First-principles data

Within r²SCAN, Ba3TcO6 (No. 12) is found to have a cell length a of 10.44 Å, a b-axis lattice constant of 6.054 Å, a c-axis length of 6.313 Å, a crystal density of 6.038 g/cc, a mean nearest-neighbour distance of 2.133 Å and a β (conventional cell) of 123.3 degrees.

W5RuIr4 (P4/mmm) was studied in r²SCAN, where its cell length a equals 2.761 Å, its c-axis length equals 19.48 Å, its crystal density equals 20.00 g/cc, its mean nearest-neighbour distance equals 2.748 Å and its shortest interatomic distance d_min equals 2.738 Å.

BaCuSbTe3 (P21/m) was studied in GGA-PBEsol, where its cell length a equals 9.374 Å, its b-axis lattice constant equals 4.350 Å, its c-axis length equals 9.531 Å, its crystal density equals 6.200 g/cc, its mean nearest-neighbour distance equals 2.893 Å and its β (conventional cell) equals 103.5 degrees.

Substitutional W on the Ta site (14-fold site) in Ta6MnAl6 (No. 166) (1/24 substitution) was studied in r²SCAN (remark: not the ground state), where its cell length a equals 5.112 Å, its c-axis length equals 27.33 Å, its mean nearest-neighbor distance d_NN of the dopant site equals 2.472 Å and its atomic volume change ΔΩ/Ω_0 equals -0.384 %.

Substitutional Ga on the Si site in Ti3C2Si MAX phase (1/8 substitution) was studied in r²SCAN, where its cell length a equals 3.070 Å, its c-axis length equals 17.73 Å, its mean distance between the dopant and its 6 nearest neighbours equals 2.738 Å and its atomic volume change ΔΩ/Ω_0 equals 0.479 %.

Within r²SCAN, CsCO3 (No. 167) is found to have a cell length a of 5.990 Å, a c-axis length of 22.77 Å, a crystal density of 2.716 g/cc, a mean nearest-neighbour distance of 1.634 Å and a shortest interatomic distance d_min of 1.269 Å.

Substitutional K on the Ba site in BaMgLa2O5 (No. 71) (1/5 substitution) was studied in r²SCAN, where its cell length a equals 3.902 Å, its b-axis lattice constant equals 6.067 Å, its c-axis length equals 11.86 Å, its mean distance between the dopant and its 10 nearest neighbours equals 3.087 Å and its atomic volume change ΔΩ/Ω_0 equals 0.146 %.

CaLa2HfO6 (No. 146) was studied in HSE06, where its cell length a equals 5.904 Å and its c-axis length equals 14.81 Å.

Substitutional Co on the Mo site in A15 trimolybdenum silicide (No. 223) (1/24 substitution) was studied in r²SCAN, where its cell length a equals 4.873 Å, its mean distance between the dopant and its 14 nearest neighbours equals 2.810 Å and its atomic volume change ΔΩ/Ω_0 equals -0.727 %.

MgMo3S4 (No. 2) was studied in r²SCAN, where its cell length a equals 6.570 Å, its b-axis lattice constant equals 6.626 Å and its c-axis length equals 6.690 Å.

Na3LaCl6 (R-3) was studied in r²SCAN, where its cell length a equals 7.005 Å, its c-axis length equals 19.98 Å, its crystal density equals 2.467 g/cc, its mean nearest-neighbour distance equals 2.752 Å and its shortest interatomic distance d_min equals 2.739 Å.

Pb4Sn3S6Se (No. 8) was studied in r²SCAN, where its cell length a equals 14.05 Å, its b-axis lattice constant equals 4.198 Å and its c-axis length equals 12.68 Å.

YSc2Al (No. 99) was studied in r²SCAN, where its cell length a equals 3.368 Å, its c-axis length equals 8.588 Å, its crystal density equals 3.508 g/cc, its mean nearest-neighbour distance equals 3.082 Å and its shortest interatomic distance d_min equals 2.963 Å.

RbCrCl3 (C2/c) was studied in HSE06 (remark: not the ground state), where its cell length a equals 12.44 Å, its b-axis lattice constant equals 7.135 Å and its c-axis length equals 12.98 Å.

Within r²SCAN, Hf2ZrAgN (No. 10) is found to have a cell length a of 4.404 Å, a b-axis lattice constant of 4.405 Å and a c-axis length of 4.466 Å.

Pt substituting for Pd (site 2 of 3) in Ba2Pd4ZnAs3 (P-4m2) (1 in 16) was studied in r²SCAN, where its cell length a equals 4.532 Å, its c-axis length equals 10.21 Å and its atomic volume change ΔΩ/Ω_0 equals 0.180 %.

Hf substituting for Ti (site 1 of 2) in TiAl3 (I4/mmm) (25% Hf) was studied in r²SCAN, where its cell length a equals 3.880 Å, its c-axis length equals 33.82 Å, its mean distance between the dopant and its 12 nearest neighbours equals 2.854 Å and its atomic volume change ΔΩ/Ω_0 equals 2.210 %.

Within r²SCAN, substitutional Ir on the Cd site in orthorhombic dicadmium stannate (1/8 substitution) is found to have a cell length a of 5.570 Å, a b-axis lattice constant of 10.04 Å, a c-axis length of 3.218 Å, a mean distance between the dopant and its 6 nearest neighbours of 2.137 Å and an atomic volume change ΔΩ/Ω_0 of 1.318 %.

Ti substituting for Ta (site 1 of 4) in Ta8Nb2C5 (P-1) (1 in 16) was studied in r²SCAN, where its cell length a equals 3.112 Å, its b-axis lattice constant equals 7.319 Å, its c-axis length equals 9.603 Å, its mean distance between the dopant and its 3 nearest neighbours equals 2.167 Å and its atomic volume change ΔΩ/Ω_0 equals -0.249 %.

Within r²SCAN, B substituting for C (next to 1 Mo and 1 W) in La2WMoC3 (Cm) (6.67% B) is found to have a cell length a of 12.59 Å, a b-axis lattice constant of 3.455 Å, a c-axis length of 6.022 Å, a mean distance between the dopant and its 2 nearest neighbours of 2.156 Å and an atomic volume change ΔΩ/Ω_0 of 0.794 %.

Within r²SCAN, TiCo2Al3 (No. 123) is found to have a cell length a of 2.810 Å and a c-axis length of 9.737 Å.

Sn4PtS5Se5 (No. 8) was studied in r2SCAN+D3(BJ), where its cell length a equals 22.74 Å, its b-axis lattice constant equals 3.716 Å, its c-axis length equals 8.808 Å, its crystal density equals 5.654 g/cc, its mean nearest-neighbour distance equals 2.549 Å and its β (conventional cell) equals 104.8 degrees.

hafnium triselenide (HfSe3) (No. 11) was studied in rVV10, where its cell length a equals 5.475 Å, its b-axis lattice constant equals 3.775 Å and its c-axis length equals 9.519 Å. In the lab, it shows a = 5.379 Å (295 K, powder X-ray diffraction, on the paper's own axes).

Al substituting for Sn in HfTaSn2S8 (C2/m) (1 in 4) was studied in r2SCAN+D3(BJ), where its cell length a equals 23.75 Å, its b-axis lattice constant equals 3.549 Å, its c-axis length equals 6.168 Å, its mean distance between the dopant and its 6 nearest neighbours equals 2.435 Å and its atomic volume change ΔΩ/Ω_0 equals -3.874 %.

RbI2 (No. 139) was studied in HSE06, where its cell length a equals 5.116 Å, its c-axis length equals 25.07 Å, its crystal density equals 3.435 g/cc, its mean nearest-neighbour distance equals 3.269 Å and its mean I NN distance equals 3.058 Å.

Ni substituting for Pt in Y2PtSi3 (P6/mmm) (1 in 4) was studied in r²SCAN, where its cell length a equals 8.058 Å, its c-axis length equals 4.106 Å, its mean distance between the dopant and its 3 nearest neighbours equals 2.245 Å and its atomic volume change ΔΩ/Ω_0 equals -1.270 %.

Within r²SCAN, substitutional Zn on the Si site in HfCu2Si2 (No. 139) (1/10 substitution) is found to have a cell length a of 3.709 Å, a c-axis length of 10.22 Å, a mean distance between the dopant and its 5 nearest neighbours of 2.357 Å and an atomic volume change ΔΩ/Ω_0 of 0.289 %.

Within r²SCAN, Ge substituting for Ga (14-fold site) in Ir3PtGa4 (P4/mmm) (1 in 16) is found to have a cell length a of 2.899 Å, a c-axis length of 13.48 Å, a mean distance between the dopant and its 14 nearest neighbours of 2.799 Å and an atomic volume change ΔΩ/Ω_0 of 0.216 %.

Mo7Cr (No. 166) was studied in r²SCAN, where its cell length a equals 8.810 Å and its c-axis length equals 10.82 Å.

Within r²SCAN, NbNi14Zn (No. 123) is found to have a cell length a of 5.003 Å and a c-axis length of 7.061 Å.

Substitutional Ni on the In site in monoclinic indium digermanate (1/6 substitution) was studied in r²SCAN, where its cell length a equals 6.596 Å, its b-axis lattice constant equals 8.775 Å, its c-axis length equals 4.907 Å, its mean distance between the dopant and its 6 nearest neighbours equals 2.018 Å and its atomic volume change ΔΩ/Ω_0 equals -2.648 %.

Within HSE06, Na2Ga2GeSe6 (No. 43) is found to have a cell length a of 13.19 Å, a b-axis lattice constant of 23.96 Å and a c-axis length of 7.729 Å.